SevenNet-l3i5 (machine-learned potential) gives Ba3SrNb2O9 in P63/mmc a volume of 17 Å³ per atom. In the lab, Ba3SrNb2O9 (P63/mmc) shows a volume of 16.33 Å³/atom (diffraction).
EAM (force field) gives Cu7 W6 in No. 166 (+1% uniaxial strain along [1-100]) a volume of 14 Å³ per atom.
r2SCAN+D3(BJ) gives 1T-HfTe₂ in No. 164 a volume of 31 Å³ per atom.
DFT-PBEsol gives Hf4ZnGaN2 in P-6m2 (+1% uniaxial strain along [11-20]) a volume of 15 Å³ per atom.